DFT results

We ran DFT-PBEsol on GeO₈Si₂Sn (Imm2) and found that its V/N is 9.3 Å³/atom. When the (11-20) surface of Zn2SSe (R3m) (3.9 Å film) is calculated with DFT-PBEsol, the surface energy σ is 0.36 J/m^2. When intermetallic Mn₃Ir(101̄0) surface (P6₃/mmc) (t_film = 8.9 Å) is calculated with DFT-PBE (remark: doubtful), the E_vac − EF is 4.85 eV. When neutral interstitial Cu in InGaO₃ (indium gallium oxide) (R3̄) (40-atom cell, chemical potentials of the pure elements) is calculated with revPBE+D3(BJ) (remark: doubtful: it includes the strain energy of another functional's geometry), the formation energy is 3.80 eV. We ran PET-MAD-S 1.6 (machine-learned potential) on MnP-type nickel monogermanide(010) surface (t_film = 7.0 Å) and found that its surface energy σ is 1.58 J/m^2. We ran PET-OMAD-S (machine-learned potential) on the (010) surface of In2Ga2AlP5 (Cm) (7.9 Å film) and found that its surface energy σ is 0.80 J/m^2. When hcp zirconium(0001) surface (t_film = 5.2 Å) is calculated with DFT-PBEsol, the E_vac − EF is 4.14 eV. Measurements on Zr (hcp, P63/mmc) find a work function of 4.1 eV (298.15 K). We ran DFT-PBEsol on YSc2InN4 (R-3m) and found that its VRH shear modulus G is 120.1 GPa, its VRH Young's modulus is 298.1 GPa, its c11 is 371.8 GPa and its c12 is 109.1 GPa. When a 2D form of InGaSe₂ (indium gallium selenide) (P3m1) (2-layer) is calculated with r²SCAN+D3(BJ) (remark: doubtful), the VBM depth below vacuum is 6.03 eV. When a neutral Mo vacancy (site 2 of 2) in TaWMo2P4 (Amm2) (24-atom cell, from the pure elements) is calculated with PET-OMat-S (machine-learned potential), the formation energy is 2.33 eV. When the (001) surface plane of WCr₂Si₆ (tungsten chromium silicide) (C222) (t_film = 19.2 Å) is calculated with DFT-PBE (remark: doubtful), the E_vac − EF is 4.22 eV. When the (100) surface plane of WMoN₂ (tungsten molybdenum nitride) (Pnnm) (t_film = 4.9 Å) is calculated with PBE+rVV10L, the E_vac − EF is 4.73 eV. We ran PBEsol+D3(BJ) on a 2D form of AsBr₂ClSb₂ (Pmn2₁) (number of layers: 1) (remark: doubtful: the cell's symmetry or starting geometry may have kept it from a lower structure) and found that its calculated bandgap is 0.20 eV. When an O atom occupying a N lattice site in CuAu-ordered AlGaN₂ (1 out of 16) is calculated with MACE-MPA-0 (machine-learned potential), the energy of substitution is -2.25 eV. When a neutral In vacancy (site 1 of 3) in In3Al2P3As2 (Cm) (30-atom cell, from the pure elements) is calculated with DFT-PBEsol (remark: doubtful), the formation energy is 3.64 eV. When a neutral Ti vacancy defect in D019 GaTi₃ (P6₃/mmc) (Ti-rich environment, 24 atoms per supercell) is calculated with DFT-r2SCAN, the formation energy is 2.02 eV. We ran HSE06@PBE on HgMgSeTe(112̄0) surface (R3m) (t_film = 6.7 Å) and found that its calculated bandgap is 2.15 eV. When a Ge atom occupying a Sb lattice site (3-fold site) in diantimony trisulfide (C2/m) (1 out of 12) is calculated with r²SCAN+D3(BJ), the energy of substitution is 0.65 eV. We ran PBE+D3 on alpha-quartz silicon(IV) oxide (P3₁21) and found that its V/N is 12.1 Å³/atom. In the lab, it shows a volume of 12.58 Å³/atom (diffraction). We ran rev-vdW-DF2 on a 2D form of WMoVS₆ (tungsten molybdenum vanadium sulfide) (Cm) (number of layers: 1) and found that its E_vac − EF is 5.97 eV. We ran DFT-PBE on cadmium hafnate (R3c) and found that its V/N is 13.1 Å³/atom. We ran DFT-PBEsol on InGaAl₂O₆ (indium gallium aluminum oxide) (P3̄m1) and found that its lattice parameter a is 3.162 angstrom, its lattice constant c is 11.82 angstrom, its crystal density is 5.425 g/cm³, its average nearest-neighbor distance ⟨dNN⟩ is 1.915 angstrom and its shortest interatomic distance is 1.826 angstrom. When a sheet of Janus PtSSe (P3m1) (2 layers) is calculated with optB88-vdW, the calculated minimum vertical band gap is 1.035 eV. We ran DFT-r2SCAN on AsCuO₆Sr₂ (Fm3̄m) and found that its density of states within about 0.4 eV of the Fermi energy is 0.466 states/eV per atom. We ran DFT-PBE on the (100) surface plane of TiCoNiSi₆ (titanium cobalt nickel silicide) (I4mm) (t_film = 7.3 Å) and found that its surface energy σ is 1.40 J/m^2. We ran PBEsol+D3 on a Cl atom occupying a Te lattice site (site 3 of 3) in a sheet of Sb₄Se₃Te₃ (1 out of 6) (remark: doubtful) and found that its E_vac − EF is 4.43 eV. When COZr₂(101̄0) surface (R3̄m) (t_film = 4.7 Å) is calculated with DFT (LDA), the density of states within about 0.2 eV of the Fermi energy is 0.704 states/eV per atom. When Ba₄Ti₂PtO₁₀ (barium titanium platinum oxide) (Cmce) is calculated with DFT-r2SCAN (remark: doubtful: it includes the strain energy of another functional's geometry), the formation enthalpy is -2.89 eV per atom. When a neutral C interstitial in Lu2MnS4 (Fd-3m) (28-atom cell, from the pure elements) is calculated with PET-OMat-S (machine-learned potential), the formation energy is 3.83 eV. When TiP-type zirconium monoarsenide (P6₃/mmc) is calculated with DFT-PBEsol, the V/N is 19.9 Å³/atom. Experiment gives it a volume of 20.16 Å³/atom (diffraction). We ran SevenNet-0 (machine-learned potential) on a neutral Se interstitial in Sc2O2Se (I4/mmm) (25-atom cell, from the pure elements) and found that its formation energy is 0.49 eV. We ran DFT-PBEsol on a vanadium atom occupying a W lattice site in tetragonal tungsten silicide ((001)-oriented, in-plane biaxial strain of -1.2%, 1 of 9 sites doped) and found that its density of states within about 0.4 eV of the Fermi energy is 0.176 states/eV per atom.